First-principles data

[PBE] CoNi2Si6 [Immm, #71], (100) surface plane, slab thickness = 3.8 Å: surface energy per unit area = 1.39 J/m²
[PBEsol] ordered NiSi0.75Ge0.25 [Pm, #6]: DOS near EF (about ±0.4 eV) = 0.282 states/eV per atom
[PBE] Al4P3N [P-43m, #215], substitutional C impurity at the P site, 1/12 substitution: lattice constant a = 5.156 Å, average of the 4 shortest interatomic distances from the doping site = 1.989 Å, volume change per atom = -3.334 %
[PBEsol] ZrB2 [Cmmm]: average volume per atom = 10.0 Å³ per atom [measured: ZrB2 (P6/mmm): volume 10.18 Å³/atom (diffraction)]
[PBE] ordered Ge0.25Si0.75O2 [P2/m, #10], neutral Si on the Ge site, 48-atom simulation cell: calculated largest gap near EF = 3.813 eV, calculated energy of the lowest unoccupied state relative to the highest occupied state = 3.813 eV
[PBE] Cd5HgS2Se4 [P3m1, #156]: bulk elastic modulus = 47 GPa
[PBEsol+D3] ordered In2.5Ga0.5N2As [P31m, #157], substitutional Si impurity at the As site, 1/6 substitution (remark: doubtful: it includes the strain energy of another functional's geometry): substitution energy = 1.59 eV
[PBE] 3C-GaP, (110) surface plane, slab thickness = 11.7 Å: electron affinity (EA) = 4.14 eV [measured: electron affinity 3.45 eV (single crystal, (110) face, cleaved surface, approximate preliminary value, photoemission)]
[r2SCANh] BaBiO2Cl [Cmcm, #63], (100) surface plane, slab thickness = 8.7 Å: calculated minimum direct band gap = 2.723 eV [measured: bulk BaBiO2Cl (Cmcm): band gap 3.71 eV (powder, UV-vis diffuse reflectance)]
[WC] Ta4MnS8 [P63/mmc, #194]: largest local magnetic moment (spin contribution) = 3.877 μB [measured: Mn0.25TaS2 (alloy): ordered moment 4.2 μB (for Mn, 4.2 K)]
[SevenNet-0 (machine-learned potential)] Ni3CuSn2 [P-6m2, #187], (11-20) surface plane, slab thickness = 6.5 Å: surface energy per unit area = 0.63 J/m²
[PBEsol] MgSiO3 [C2/m], (100) surface, 18.5 Å film: ionisation energy = 7.75 eV